Simulation summary

## strontium copper oxide SrCu<sub>2</sub>O<sub>2</sub> (I4<sub>1</sub>/amd, No. 141)
B3LYP results
theoretical band-gap energy: 3.74 eV
observed: band gap 3.3 eV (tetragonal, direct)

## high-temperature monoclinic Bi<sub>2</sub>MoO<sub>6</sub>
PBE0 results
theoretical band-gap energy: 4.77 eV
observed: Bi2MoO6 (Pca21): optical gap 2.66 eV (powder, diffuse reflectance Tauc plot)

## NASICON-type O<sub>12</sub>P<sub>3</sub>RbTi<sub>2</sub>
r2SCAN0 results
theoretical band-gap energy: 5.63 eV

## T′-phase Nd2CuO4
r²SCAN results
remark: 4f levels left out
theoretical band-gap energy: 0.26 eV

## yellow-phase CsI<sub>3</sub>Pb, cell and ions relaxed in r2SCAN+rVV10
DD-r2SCANH with spin-orbit coupling results
theoretical band-gap energy: 3.21 eV

## olivine Cd<sub>2</sub>GeO<sub>4</sub>
revTPSS results
theoretical band-gap energy: 1.17 eV
observed: band gap 3.15 eV (indirect)

## GeIn<sub>2</sub>Na<sub>2</sub>Se<sub>6</sub> (Cc, No. 9)
HSE results
theoretical band-gap energy: 2.50 eV
observed: optical gap 2.47 eV (at an unstated temperature)

## chalcopyrite AgInTe<sub>2</sub>, cell and ions relaxed in r2SCAN+rVV10
HSE results
theoretical band-gap energy: 0.99 eV
observed: band gap 0.95 eV (photoconductivity)

## gold selenide AuSe (C2/m, No. 12)
HSE06+D3 results
theoretical band-gap energy: 0.00 eV
observed: band gap 0.6 eV (α, bulk)

## sodium telluride Na<sub>2</sub>Te (Fm-3m, No. 225), cell and ions relaxed in r2SCAN+rVV10
G₀W₀@r2SCAN, plus r2SCAN's shift by spin-orbit coupling results
theoretical band-gap energy: 3.78 eV

## α-Cd<sub>3</sub>P<sub>2</sub> (P4<sub>2</sub>/nmc, No. 137), r²SCAN-relaxed geometry
HSE06 with spin-orbit coupling results
theoretical band-gap energy: 0.66 eV
observed: band gap 0.55 eV (tetragonal)

## ilmenite (FeO<sub>3</sub>Ti), geometry optimized at the r²SCAN+U level
HSE results
theoretical band-gap energy: 2.53 eV

## Na2CdSnS4 (C2), on the r2SCAN+rVV10 structure
G₀W₀@r2SCAN results
theoretical band-gap energy: 3.62 eV

## ytterbium titanium oxide Yb<sub>2</sub>Ti<sub>2</sub>O<sub>7</sub> (Fd-3m, No. 227)
HSE results
theoretical band-gap energy: 4.14 eV

## zinc-blende SZn
HSE results
theoretical band-gap energy: 3.28 eV
observed: band gap 3.68 eV (zinc blende, direct, bulk)

## chalcopyrite AlCuSe<sub>2</sub> (I-42d, No. 122), r²SCAN-relaxed geometry
r2SCAN's gap plus its shift to 300 K, by r2SCAN's harmonic phonons, and in part a learned potential's expansion of a structure that it relaxed and DFT didn't results
theoretical band-gap energy: 1.36 eV
observed: band gap 2.67 eV (295 K)

## strontium tin selenide SrSn<sub>2</sub>Se<sub>4</sub> (Fdd2, No. 43), cell and ions relaxed in r2SCAN+rVV10
B3LYP results
remark: it relaxed far from the starting structure
theoretical band-gap energy: 2.31 eV

## B<sub>2</sub>BaCuO<sub>5</sub> (C2, No. 5)
GGA-PBE results
theoretical band-gap energy: 0.83 eV

## BaI<sub>4</sub>O<sub>12</sub>Pd (P1, No. 1), r²SCAN-relaxed geometry
DD-r2SCANH with spin-orbit coupling results
theoretical band-gap energy: 4.91 eV
observed: band gap 1.97 eV (UV-vis diffuse reflectance)

## 3C-SiC (F-43m)
r2SCANh results
theoretical band-gap energy: 2.28 eV
observed: band gap 2.39 eV (cubic, 300 K)

## CO<sub>3</sub>Rb<sub>2</sub> (P2<sub>1</sub>/c, No. 14)
r2SCAN0 results
theoretical band-gap energy: 6.35 eV

## B<sub>2</sub>H<sub>4</sub>O<sub>4</sub> (P2<sub>1</sub>/c, No. 14)
optB88-vdW results
theoretical band-gap energy: 4.71 eV

## chalcopyrite MgSiP2 (I-42d), on the r2SCAN structure
PBE0 results
theoretical band-gap energy: 2.67 eV
observed: band gap 2.2 eV

## La4Cu6MnS10 (P-1)
HSEsol results
theoretical band-gap energy: 2.45 eV